VTiSiC3 (space group P3m1, no. 156), at 6 GPa; HSE; DOS within ~0.2 eV of EF 0.256 states/eV per atom
V8Rh (space group I4/mmm, no. 139), -1.2% uniaxial strain along [001]; r²SCAN; mean atomic volume 13.2 Å^3/atom
LuScIn4S8 (space group C2/m, no. 12), -2% biaxial strain in the (010) plane; HISS; calculated electronic band gap 0.00 eV
NbRh3 (space group Pm-3m, no. 221), -2% biaxial strain in the (111) plane; r²SCAN (remark: without LO-TO splitting); ω_max(Γ) 254 cm⁻¹
WN (space group Pm-3m); r²SCAN; ρ(300 K) 19.4 uOhm cm
ZrSn2S4Se2 (space group Cm), +0.75% biaxial strain in the (010) plane; HSE06+D3(BJ); mean atomic volume 23.2 Å^3/atom
Pb3Sn3SeS5 (space group Cm, no. 8); MACE-MPA-0 (machine-learned potential); lowest zone-center optical phonon frequency (negative if imaginary) 37.26 cm⁻¹
Rb4H4TeS3 (space group Cm, no. 8); r²SCAN; lowest zone-center optical phonon frequency (negative if imaginary) 31.60 cm⁻¹; mean electronic dielectric constant ε∞ 3.379; orientationally averaged refractive index in the long-wavelength limit 1.838
TiSi3C4 (space group Amm2), +2.25% uniaxial strain along [010]; r²SCAN; mean atomic volume 11.1 Å^3/atom
Rb2ZnSiTe4 (space group I-42m, no. 121); GGA-PBEsol; calculated lowest direct band-gap energy E_dir 1.167 eV
MnNi3Ga2 (space group P-3m1, no. 164), -0.75% biaxial strain in the (0001) plane; AM05; total magnetic moment per atom 0.65 μ_B/atom
Ba4PbO5 (space group I4, no. 79), +3% biaxial strain in the (001) plane, other dimensions held; r²SCAN; mean distance to the closest neighbouring atom 2.638 Å; smallest first-neighbour distance of lead 2.148 Å; maximum first-shell bond length around lead 2.148 Å
Rb2CaZnF6 (space group Fm-3m); GGA-PBEsol; formation enthalpy -3.02 eV/atom
K3F2Br (space group Immm), +3% uniaxial strain along [100]; GGA-PBEsol; lowest zone-center optical phonon frequency (negative if imaginary) 45.76 cm⁻¹; mean electronic dielectric constant ε∞ 2.253; orientationally averaged refractive index in the long-wavelength limit 1.501
Sc2SbS (space group P-6m2, no. 187); HSE (remark: doubtful: it includes the strain energy of another functional's geometry); formation enthalpy -1.47 eV/atom
CdHgTe2 (space group I-42d, no. 122); HSE; calculated electronic band gap 0.69 eV
NbMoSi4C6 (space group Pmm2, no. 25); MACE-MPA-0 (machine-learned potential) (remark: doubtful: the cell is unstable against strain in DFT); incompressibility 194 GPa
ZnLaPtAu (space group R3m), on the lattice of MgLaPtAu; GGA-PBEsol; in-plane ρλ product 13.17 10⁻¹⁶ Ω m²; ρλ product along [001] 25.01 10⁻¹⁶ Ω m²
orthorhombic PtGe, +3% biaxial strain in the (001) plane; r²SCAN; a-axis lattice constant 5.949 Å; cell parameter along the b axis 3.829 Å; length of lattice vector c 5.935 Å; calculated density 13.15 g/cm³; mean distance to the closest neighbouring atom 2.489 Å; smallest first-neighbour distance of platinum 2.489 Å; vs expt.: PtGe (Pnma): a = 5.719, b = 3.697, c = 6.084 Å (diffraction, on the paper's own axes)
CdSiP2 (space group I-42d), +2.4% uniaxial strain along [110]; r2SCAN+D4; calculated lowest direct band-gap energy E_dir 1.448 eV; vs expt.: unstrained CdSiP2 (I-42d): smallest direct gap = 2.71 eV (300 K, reflectance spectra)
Cd2Hg3S3Se2 (space group Imm2), -1.2% biaxial strain in the (001) plane; HSE; mean atomic volume 26.9 Å^3/atom
K2CaSn2S4 (space group C2/m), +3.6% biaxial strain in the (100) plane; r²SCAN; mean atomic volume 31.7 Å^3/atom
NbTaC (space group P21/m, no. 11); GGA-PBEsol; DOS within ~0.2 eV of EF 0.313 states/eV per atom; Voigt–Reuss–Hill shear modulus 125.3 GPa; E_VRH 322.6 GPa; intraband plasma frequency ωp (isotropic average) 3.084 eV; direction-averaged ρλ 25.90 10⁻¹⁶ Ω m²; isotropic Poisson ratio (VRH) 0.287
Na2LaBiTeS3 (space group Pm, no. 6), -0.5% uniaxial strain along [001]; r2SCAN+rVV10+SOC; total energy per atom referenced to zero strain 0.114 meV atom⁻¹; applied uniaxial stress (σ > 0 for tension) -0.278 GPa